{"compound": "FeMgCuLaO₆", "space_group": "Pc", "method": "r2SCAN+U", "largest local spin moment inside an integration sphere [μB]": 3.23, "energy change from the most favourable altermagnetic order to the most favourable competing order [meV per magnetic atom]": -9.9}
{"compound": "NiCr2Te6", "space_group": "P-31m", "method": "r2SCAN+rVV10", "largest local spin moment inside an integration sphere [μB]": 3.03}
{"compound": "HfNi₂K₂Se₄", "space_group": "P1̄", "method": "r2SCAN", "largest local spin moment inside an integration sphere [μB]": 0.85}
{"compound": "InCrWO6", "space_group": "P-31c", "method": "r2SCAN+U", "largest local spin moment inside an integration sphere [μB]": 2.41}
{"compound": "Pu₃Ba₄O₁₀", "space_group": "C2/m", "method": "r2SCAN+U", "largest local spin moment inside an integration sphere [μB]": 3.55}
{"compound": "olivine NiLiPO₄", "method": "r2SCAN+U", "largest local spin moment inside an integration sphere [μB]": 1.73, "energy change from the most favourable altermagnetic order to the most favourable competing order [meV per magnetic atom]": -3.0, "experiment": "ordered moment 2.2 μB (olivine, for Ni)"}
{"compound": "Ir₂USi₂", "space_group": "P4/nmm", "method": "r2SCAN", "largest local spin moment inside an integration sphere [μB]": 2.17, "experiment": "ordered moment 0.1 μB (CaBe2Ge2 type, for U, neutron diffraction)"}
{"compound": "Ir₃Ce₂Ge₅", "space_group": "Ibam", "method": "r2SCAN", "largest local spin moment inside an integration sphere [μB]": 0.84, "energy change from the most favourable altermagnetic order to the most favourable competing order [meV per magnetic atom]": -4.7}
{"compound": "MnYSi₂", "space_group": "P2₁/m", "method": "r2SCAN", "largest local spin moment inside an integration sphere [μB]": 2.67}
{"compound": "Ga₅CoSc₃", "space_group": "Amm2", "method": "r2SCAN", "largest local spin moment inside an integration sphere [μB]": 0.98}
{"compound": "Mn2WGe", "space_group": "Pmmm", "method": "r2SCAN", "largest local spin moment inside an integration sphere [μB]": 2.96}
{"compound": "PuCa₃N₄", "space_group": "P2/c", "method": "r2SCAN", "largest local spin moment inside an integration sphere [μB]": 2.36}
{"compound": "Sn₃Co₂Mn", "space_group": "Cmmm", "method": "r2SCAN", "largest local spin moment inside an integration sphere [μB]": 3.32}
{"compound": "Al₂Pd₅Pu", "space_group": "I4/mmm", "method": "r2SCAN", "largest local spin moment inside an integration sphere [μB]": 4.73}
{"compound": "Sn₂In₃Fe₂Hf₄", "space_group": "P2/m", "method": "r2SCAN", "largest local spin moment inside an integration sphere [μB]": 1.58}
{"compound": "Co₅Y₈", "space_group": "P2₁/c", "method": "r2SCAN", "largest local spin moment inside an integration sphere [μB]": 1.47, "mean spin splitting ⟨ΔE_s⟩ of the filled bands (topmost 1 eV) [eV]": 0.015, "mean spin splitting ⟨ΔE_s⟩ of the empty bands (lowest 1 eV) [eV]": 0.015}
{"compound": "CoSr₂SbN", "space_group": "P4/mmm", "method": "r2SCAN", "largest local spin moment inside an integration sphere [μB]": 1.67}
{"compound": "Pt₆MnCr", "space_group": "P6̄m2", "method": "r2SCAN", "largest local spin moment inside an integration sphere [μB]": 4.10}
{"compound": "GdTlSeS", "space_group": "R3m", "method": "r2SCAN+rVV10", "largest local spin moment inside an integration sphere [μB]": 6.97}
{"compound": "Ga₃VTi₂", "space_group": "Immm", "method": "r2SCAN", "largest local spin moment inside an integration sphere [μB]": 0.99}
{"compound": "Mn6Ge2N", "space_group": "P-4m2", "method": "r2SCAN", "largest local spin moment inside an integration sphere [μB]": 3.65, "energy change from the most favourable altermagnetic order to the most favourable competing order [meV per magnetic atom]": -8.1}
{"compound": "Cs3Nb2Cl9", "space_group": "P63/mmc", "method": "r2SCAN+rVV10", "largest local spin moment inside an integration sphere [μB]": 0.55}
{"compound": "MnTlFrCl₄", "space_group": "P2₁/m", "method": "r2SCAN+U+rVV10", "largest local spin moment inside an integration sphere [μB]": 4.28}
{"compound": "Pt₄Rh₃Mn₂", "space_group": "C2/m", "method": "r2SCAN", "largest local spin moment inside an integration sphere [μB]": 3.93}